DFT results

Task: estimate the HSE06@PBE result for spinel CdAl2O4 in Fd-3m (+1.6% [001] uniaxial strain).
Answer: computed lowest direct band-gap energy E_dir 4.380 eV

Q: What does DFT-LDA give for CdHgTe2 in P3m1?
A: The V/N is 33.8 Å3/atom.

Task: estimate the DFT-LDA result for ZrMoCN in P3m1 (+1.5% [0001] uniaxial strain).
Answer: electronic density of states near the Fermi level (within about 0.2 eV) 0.650 states/eV per atom, avg. Fermi velocity vF 3.394 10⁵ m/s, E_strain 2.573 meV atom⁻¹ and uniaxial tensile stress (negative in compression) 5.511 GPa

Task: estimate the r2SCAN meta-GGA result for LaPtSb in F-43m.
Answer: V/N 26.6 Å3/atom

Task: estimate the AM05 result for CdSb2 in Pna21.
Answer: mh* (harmonic average over directions) 0.347 m_0

Task: estimate the DFT (PBEsol) result for BaGa5 in P6/mmm.
Answer: electronic density of states near the Fermi level (within about 0.2 eV) 0.469 states/eV per atom

Task: estimate the EAM (force field) result for TaCo3 in R-3m (at 10 GPa).
Answer: V/N 11.8 Å3/atom
In experiments on TaCo3 (R-3m) at ambient pressure, the volume is 12.21 Å³/atom (diffraction).

Task: estimate the MACE-MPA-0 (machine-learned potential) result for SnHfSi2O8 in Pm.
Answer: incompressibility 223 GPa